{"compound": "hexagonal lutetium manganite", "space_group": "P6₃cm", "lab value": "band gap 1.1 eV (single crystal, onset of optical conductivity)", "method": "HSE06", "calculated band gap [eV]": 2.64}
{"compound": "Hf₅TiC₆", "space_group": "C2/m", "method": "HSE06", "calculated band gap [eV]": 0.00}
{"compound": "CsPu₂F₆", "space_group": "C2/m", "method": "HSE06", "calculated band gap [eV]": 0.25}
{"compound": "Li2CaPuCl8", "space_group": "P-1", "method": "HSE06", "calculated band gap [eV]": 2.61}
{"compound": "ScMgAg₄", "space_group": "Cmmm", "method": "r2SCAN", "calculated band gap [eV]": 0.00}
{"compound": "C₆H₆N₂O₂", "space_group": "P2₁/c", "method": "r²SCAN+rVV10", "calculated band gap [eV]": 1.39}
{"compound": "MgPt₂Zn", "space_group": "P4/mmm", "method": "r2SCAN", "calculated band gap [eV]": 0.00}
{"compound": "manganese(IV) oxide", "space_group": "P6₃mc", "lab value": "MnO2 (P42/mnm): band gap 0.26 eV (powder)", "method": "HSE06", "calculated band gap [eV]": 3.31}
{"compound": "C₁₁H₂₃N₃OS₂", "space_group": "P1̄", "method": "HSE06", "calculated band gap [eV]": 3.99}
{"compound": "Rb₃Co₂H₉", "space_group": "P6₃/mmc", "method": "r2SCAN", "calculated band gap [eV]": 1.89}
{"compound": "Cu₂TcBr₆", "space_group": "R3̄", "method": "HSE06", "calculated band gap [eV]": 1.63}
{"compound": "TaNb₂W₃", "space_group": "P4/mmm", "method": "r2SCAN", "calculated band gap [eV]": 0.00}
{"compound": "Rb2Se5", "space_group": "P212121", "method": "HSE06", "calculated band gap [eV]": 1.65}
{"compound": "LiCoSe₂", "space_group": "P3̄m1", "method": "HSE06", "calculated band gap [eV]": 1.10}
{"compound": "Rb₃InV₂O₈", "space_group": "P3̄m1", "method": "HSE06", "calculated band gap [eV]": 5.08}
{"compound": "NaAg₂CeBr₆", "space_group": "R3", "method": "r²SCAN+U", "calculated band gap [eV]": 2.14}